Computed values

Ca₃La₇Ce₃N₁₃(010) slab in Cm, monoclinic by r2SCAN → surface energy 1.33 J/m²
Ta₂W₂O₁₁ in C2/m, monoclinic by r2SCAN+U → net magnetic moment 0.00 μB per atom
SrLa₂C₆ in P2₁/c, monoclinic, temperature: 900, bands: hse06, carriers: electrons, doping: 19 by AMSET without the carriers' screening of phonons (r2SCAN's bands fitted to HSE06's, with spin-orbit coupling) → Seebeck coefficient with 10¹⁹ electrons per cm³ at 900 K by AMSET -480 μV/K, peak power factor with electrons at 900 K by AMSET 11.0 μW/(cm K²), peak power factor with electrons at 900 K by AMSET along the best axis 22.5 μW/(cm K²), ratio of the best axis's peak power factor with electrons at 900 K by AMSET to the worst axis's at that doping 12.0, peak figure of merit with electrons at 900 K for an assumed lattice 0.71
BeB2S4 in Pc by r2SCAN → bulk modulus 89 GPa
Y₄P₂S(0001) slab in R3̄m, rhombohedral by r2SCAN → surface energy 0.85 J/m²
ordered Cd₀.₂₅Zn₀.₇₅Sb₂ in P2₁, monoclinic, temperature: 600, bands: hse06, doping: 19 by r2SCAN's bands fitted to HSE06's (with spin-orbit coupling) → band gap of the bands used, in HSE06 with spin-orbit coupling, negative for an overlap 1.15 eV
ordered Sb₂Te₀.₅Se₂.₅ in R3̄m, rhombohedral by r2SCAN+rVV10 → formation energy -0.23 eV per atom
AcAlN₂ in P2₁2₁2₁, orthorhombic by r2SCAN → static dielectric constant 20.6
SrCu₂Sn₂Te₄ in Cm, monoclinic by r2SCAN, of the electrons alone, at long wavelengths → refractive index 4.382, birefringence 0.484
MoS₂ in R3̄m, rhombohedral by r2SCAN+rVV10 → bulk modulus 56 GPa [experiment: MoS2 (P63/mmc): bulk modulus = 53.4 GPa (powder, energy-dispersive synchrotron XRD in a diamond anvil cell)]
SnGe₂Te₃ in Cm, monoclinic by phonons at Γ and the response to a field (r2SCAN+rVV10) → static permittivity, as AMSET was given it 111.3, polar phonon's effective energy 18 meV
ordered Hg₀.₅Zn₀.₅Te in P4̄m2, tetragonal by r2SCAN's bands fitted to HSE06's (with spin-orbit coupling) → band gap of the bands used, in HSE06 with spin-orbit coupling 0.60 eV
Sr3HgHf2Zr2O12 in P1 by r2SCAN → net magnetic moment 0.00 μB per atom
MgO2 in Pa-3 by TASK → theoretical excess of the least direct gap over the band gap in TASK 0.14 eV
Fr₂Rb₂Se in R3̄m, rhombohedral by PBEsol → volume 66.2 Å³ per atom
Na₂CuAs in Cmcm, orthorhombic by r2SCAN → bulk modulus 34 GPa
Ta₂In₂CS₂ in R3̄m, rhombohedral by vdW-DF3-opt2 → formation energy -0.71 eV per atom
FeSi₂ in Cmce, orthorhombic by phonons at Γ and the response to a field (r2SCAN) → static permittivity, as AMSET was given it 39.2, polar phonon's effective energy 57 meV
TlCrV3O8 in Cm by r2SCAN+U → volume 11.3 Å³ per atom
GaS in Pnnm, orthorhombic by TASK → theoretical excess of the least direct gap over the band gap in TASK 0.24 eV
Cs₂Rb₈Cr₁₁Te₁₆(011̄) slab in P1, triclinic by r2SCAN (remark: perhaps lowered by a distortion) → surface energy 0.23 J/m²
WMoSe₂S₂ in P6̄m2, hexagonal by r2SCAN+rVV10 → volume 19.3 Å³ per atom
Li₂TiO₂ in P6₃/mmc, hexagonal by HSE06 with spin-orbit coupling where it matters, averaged at 300 K, over all directions → mean hole mass in HSE06 1.29 mₑ
Li₃Lu₃Te₂O₁₂ in Ia3̄d, cubic, temperature: 300, mass of: Te, mass: 96.0 by Boltzmann equation in PET-MAD, on a structure that the potential relaxed and DFT didn't, with Te's mass set to 96 → mean lattice thermal conductivity at 300 K by the Boltzmann equation in a learned potential, with one element's mass changed 5.58 W/(m K), lattice thermal conductivity in its best direction at 300 K by the Boltzmann equation in a learned potential, with one element's mass changed 5.58 W/(m K), lattice thermal conductivity in its worst direction at 300 K by the Boltzmann equation in a learned potential, with one element's mass changed 5.58 W/(m K), ratio of the best direction's lattice thermal conductivity to the worst's at 300 K by the Boltzmann equation in a learned potential, with one element's mass changed 1.00, mean lattice thermal conductivity with one isotope of each element at 300 K by the Boltzmann equation in a learned potential, with one element's mass changed 5.59 W/(m K), mean width of the phonons, as a share of their frequency, at 300 K by the Boltzmann equation in a learned potential, with one element's mass changed 1.92 %